{"formula": "MgSSeZn", "sg": "#156", "case": "(0001) plane strained biaxially by +1.2%", "xc": "DFT (PBE)", "hole conductivity effective mass (directional harmonic mean) [m₀]": 0.365, "strain energy per atom [meV per atom]": 2.333, "average in-plane stress (σxx + σyy)/2 (tensile > 0) [GPa]": 1.167}
{"formula": "GeO4Ti", "sg": "#47", "xc": "DFT (PBEsol)", "remark": "doubtful: it includes the strain energy of another functional's geometry", "E_f [eV/atom]": -2.41}
{"formula": "NbPtS6Sn", "sg": "#8", "case": "(010) plane strained biaxially by -1.6%", "xc": "PBE+D3(BJ)", "volume [Å3/atom]": 19.4}
{"formula": "α-quartz silicon(IV) oxide", "sg": "#154", "case": "(0001) plane strained biaxially by +1%", "xc": "non-SCC DFTB (tight binding)", "volume [Å3/atom]": 12.5, "experiment": "unstrained SiO2 (P3221): volume 12.58 Å³/atom (298 K, diffraction)"}
{"formula": "HfFe3", "sg": "R-3m", "xc": "PET-OMat-S (machine-learned potential)", "E_f [eV/atom]": -0.02}
{"formula": "CdMgS4Zn2", "sg": "#156", "case": "+1.5% uniaxial deformation along [11-20]", "xc": "DFT (PBE)", "effective mass of electrons [m₀]": 0.17}
{"formula": "AlMoN2", "sg": "P-3m1", "xc": "DFT (PBE)", "computed band-gap energy [eV]": 0.00}
{"formula": "Cu6Ir3Pt", "sg": "#187", "case": "at 8 GPa", "xc": "DFT-LDA", "volume [Å3/atom]": 12.2}
{"formula": "AgRb2Sb", "sg": "#63", "case": "(100) plane strained biaxially by +1.6%", "xc": "DFT (PBEsol)", "hole conductivity effective mass (directional harmonic mean) [m₀]": 1.870, "strain energy per atom [meV per atom]": 2.270, "average in-plane stress (σxx + σyy)/2 (tensile > 0) [GPa]": 0.629}
{"formula": "rock salt germanium carbide", "sg": "#225", "case": "(001) plane strained biaxially by +3%", "xc": "GFN1-xTB (tight binding)", "remark": "without LO-TO splitting", "top zone-centre optical mode [1/cm]": 42}
{"formula": "Cu3S3Sc", "sg": "#148", "xc": "DFT-LDA", "effective mass of electrons [m₀]": 0.81}
{"formula": "FeZrPTe2", "case": "sheet", "xc": "DFT-LDA", "computed band-gap energy [eV]": 0.00}
{"formula": "SnSe2", "case": "sheet, +6% biaxial strain in its plane", "xc": "DFT (PBE)", "E_vac − E_VBM [eV]": 6.56}
{"formula": "GaSc5N6", "sg": "P-6m2", "xc": "DFT (PBEsol)", "hole conductivity effective mass (directional harmonic mean) [m₀]": 0.304}
{"formula": "TaNb3As2N2", "sg": "Cm", "xc": "r²SCAN+rVV10", "computed band-gap energy [eV]": 0.00}
{"formula": "HfS3Se7Ti4", "sg": "#156", "case": "(0001) plane strained biaxially by +2.4%", "xc": "PBE+D3(BJ)", "electronic DOS in a window of about ±0.4 eV centered on the Fermi energy [states/eV per atom]": 0.268, "strain energy per atom [meV per atom]": 9.018, "average in-plane stress (σxx + σyy)/2 (tensile > 0) [GPa]": 3.177}